crystal & space group & case & theory & remark & E_f [eV atom⁻¹] & lab value \\
\hline
AgCu2In & P4/mmm & - & DFT-PBE & - & 0.0 & - \\
Al₂SbAs & P4̄m2 & superlattice period 3 + 3 & DFT-PBEsol & - & -0.2 & - \\
Co₂NiPtSi₄ (cobalt nickel platinum silicide) & Pmm2 & superlattice period 1 + 1 & DFT (LDA) & doubtful: it includes the strain energy of another functional's geometry & -0.6 & - \\
KTaO3 & Pm-3m & - & DFT-r2SCAN & doubtful: it includes the strain energy of another functional's geometry & -2.9 & formation enthalpy = -1408 kJ/mol (perovskite, powder, calorimetry) \\
Co-Ni-Al compound CoNi₃Al₈ & C2/m & - & DFT (LDA) & - & -0.5 & - \\
SrPbPI & - & isolated sheet & r2SCAN+rVV10 & doubtful: it includes the strain energy of another functional's geometry & -1.1 & - \\
Ag₂TaNbO₆ (silver tantalum niobium oxide) & R32 & superlattice period 2 + 2 & LAK & doubtful: it includes the strain energy of another functional's geometry & -2.2 & - \\
MgCu₂Si (magnesium copper silicide) & P6₃/mmc & - & DFT-PBE & - & 0.0 & - \\
Zr2CN & P4/nmm & - & DFT (LDA) & doubtful: it includes the strain energy of another functional's geometry & -1.6 & - \\
C15 HfV₂ & - & - & DFT-PBEsol & - & 0.0 & - \\
InAlPSb & P3m1 & - & DFT-PBEsol & - & -0.2 & - \\
Lu₂PBi & R3̄m & - & DFT-PBE & - & -1.1 & - \\
CoCuP₄ (cobalt copper phosphide) & P1̄ & - & DFT (LDA) & - & -0.3 & - \\
hP12-tungsten diboride & P6₃/mmc & - & DFT-r2SCAN & doubtful: it includes the strain energy of another functional's geometry & -0.3 & - \\
Ti₄Si₃Ge & Pmmm & - & PET-MAD-S 1.6 (machine-learned potential) & - & -0.5 & - \\
NbW₂CrAsP & P4mm & superlattice period 1 + 1 & DFT-PBE & - & -0.1 & - \\
GeBiSbTe₄ & - & isolated sheet & MACE-MPA-0 (machine-learned potential) & doubtful: it includes the strain energy of another functional's geometry & -0.2 & - \\
Pd₂CoNiGe₂Si₂ & Pm & superlattice period 1 + 1 & MACE-MPA-0 (machine-learned potential) & - & -0.4 & - \\
AlInGa2Sb4 & P2221 & 2 + 2 superlattice & DFT-PBEsol & - & 0.0 & - \\
antiperovskite Mn₃GaC & - & - & PET-OMat-S (machine-learned potential) & - & -0.2 & - \\
Zr-Al-Sn compound Zr₆AlSn & Pm3̄ & - & PET-OMat-S (machine-learned potential) & - & -0.3 & - \\
PbTl₂GeTe₂ & - & isolated sheet & optB88-vdW & - & 0.1 & - \\
HfWC & P3m1 & - & DFT-PBE & doubtful: it includes the strain energy of another functional's geometry & -0.4 & - \\
InAlGaN₃ (indium aluminum gallium nitride) & Pmm2 & superlattice period 1 + 1 & DFT-PBEsol & - & -0.7 & - \\
Hf₂TaNbC₂N₂ & R3m & superlattice period 1 + 1 & RPBE & doubtful: it includes the strain energy of another functional's geometry & -1.0 & - \\
PtRuNi₂Si₂Ge₂ & Pm & superlattice period 1 + 1 & revPBE & doubtful: it includes the strain energy of another functional's geometry & -0.4 & - \\
TiMoSiGe & P6̄m2 & superlattice period 4 + 4 & DFT-r2SCAN & - & -0.3 & - \\
K₂PtSeS & Pmmn & superlattice period 2 + 2 & DFT (LDA) & - & -1.0 & - \\
Th₂SiGeTe₂ & P4/mmm & superlattice period 1 + 1 & DFT-r2SCAN & - & -1.1 & - \\
NiPdSi2 & P21/m & - & r2SCAN+rVV10 & doubtful: it includes the strain energy of another functional's geometry & -0.5 & - \\
HfZr₂MoN₄ (hafnium zirconium molybdenum nitride) & Cm & - & DFT-r2SCAN & - & -1.3 & - \\
Y₂Au₂SnGe (yttrium gold tin germanide) & P3m1 & superlattice period 1 + 1 & r2SCAN+rVV10 & doubtful: it includes the strain energy of another functional's geometry & -0.9 & - \\